Formula & Space group & Case & measured & Functional & Remark & Work function [eV] \\
\hline
indium bismuthide & - & (100)-oriented film, thickness of about 12 Å, with substitution of the outermost Bi by As & - & WC & - & 4.15 \\
lacunar spinel Ta$_{4}$GaSe$_{8}$(001) surface & - & 15.5 Å thick & - & DFT (PBEsol) & - & 4.63 \\
SnSb$_{2}$Te$_{4}$ & - & P substitutional on Te (6-fold site) in a sheet, 25% P-doped & - & DFT (PBEsol) & - & 4.84 \\
orthorhombic NbTaP$_{2}$(010) surface & Imm2 & 8.4 Å thick & - & DFT (PBE) & - & 4.72 \\
NiAgCu2 & P-3m1 & (10-10) surface, 9.2 Å film & - & DFT (PBE) & - & 4.72 \\
tetragonal ScSrSi$_{4}$(100) surface & I$\bar{4}$m2 & 8.4 Å thick & - & DFT (r2SCAN) & - & 3.29 \\
cubic AgNaO(110) surface & F$\bar{4}$3m & 10.1 Å thick & - & DFT (PBE) & - & 3.57 \\
silver & - & (0001)-oriented film, film thickness ~14 Å & - & PBE+rVV10L & - & 4.51 \\
pyrite-type palladium diselenide(010) surface & - & 12.5 Å thick & PdSe2 (puckered pentagonal layered, Pbca): work function = 4.88 eV (film, 20 layers, Kelvin probe force microscopy) & DFT (PBE) & - & 4.93 \\
Zr & - & (10-11) film, about 10 Å thick, with Hf for the outermost Zr & - & RPBE+SOC & - & 3.77 \\
MoPt2-type Ni$_{2}$V(001) surface & - & 18.8 Å thick & - & DFT (PBE) & - & 4.89 \\
VRuN & I-4m2 & (100) surface, 4.0 Å film & - & DFT (r2SCAN) & - & 4.22 \\
trigonal Al$_{6}$CuNi$_{2}$Pt(11$\bar{2}$0) surface & P3m1 & 4.1 Å thick & - & DFT (PBEsol) & - & 4.67 \\
orthorhombic NbHf$_{2}$N$_{3}$(001) surface & Immm & 4.7 Å thick & - & DFT (PBEsol) & - & 3.75 \\
rhombohedral ZrMg(11$\bar{2}$0) surface & R$\bar{3}$m & 10.6 Å thick & - & WC & - & 3.44 \\
hexagonal Zn$_{4}$AuY(11$\bar{2}$0) surface & P6/mmm & 6.6 Å thick & - & r²SCAN+rVV10 & - & 4.19 \\
orthorhombic Al$_{2}$CuAg(100) surface & Imm2 & 4.4 Å thick & - & DFT (r2SCAN) & - & 4.45 \\
ZrTa2 & I4/mmm & (100) surface, 8.4 Å film & - & DFT (PBEsol) & - & 3.53 \\
orthorhombic GaNi$_{2}$Sb(100) surface & Pmn2$_{1}$ & 7.3 Å thick & - & DFT (PBEsol) & - & 4.58 \\
rock-salt scandium nitride(001) surface & Fm$\bar{3}$m & 8.9 Å thick & - & DFT (LDA) & - & 3.83 \\
orthorhombic barium monosilicide(001) surface & Cmcm & 8.3 Å thick & - & SCAN & - & 2.56 \\
HfNb3S8 & P-3m1 & sheet, 2 layers & - & DFT (PBE) & - & 5.40 \\
monoclinic Fe$_{6}$SSe$_{5}$ & Pm & 2D slab, 1L & - & rev-vdW-DF2 & doubtful & 4.66 \\
orthorhombic GaAu(001) surface & Pnma & 12.9 Å thick & - & DFT (PBE) & - & 4.27 \\